Formula & Case & Functional & Result & lab value \\
\hline
rocksalt HfC & ε_[001] = +1.5%, uniaxial & DFT-PBEsol & N(E) within ~0.2 eV of E$_F$ 0.146 states/eV per atom; direction-averaged Drude plasma frequency 3.559 eV; intraband plasma energy for polarisation parallel to the basal plane 3.540 eV; c-axis unscreened plasma energy 3.597 eV; direction-averaged ρλ 27.05 10⁻¹⁶ Ω m²; in-plane ρλ product 27.64 10⁻¹⁶ Ω m² & - \\
white tin (Sn) & biaxial ε$_∥$ = +2%, (001) plane & DFT-PBEsol & e-ph resistivity at 300 K (I ∥ ab) 9.604 uOhm cm; 300 K lattice-scattering resistivity along c 13.44 uOhm cm; electron-phonon coupling constant λ 0.812; electronic mean free path at T = 300 K 8.286 nm & unstrained Sn (I41/amd): electron–phonon coupling constant 0.6 (by McMillan's formula, inverted McMillan formula from Tc and the Debye temperature); unstrained Sn (white tin, I41/amd): resistivity 13.08 μΩ cm (single crystal, along c, 273 K); unstrained Sn (β, I41/amd): resistivity 9.9 μΩ cm (single crystal, in the basal plane, 298 K) \\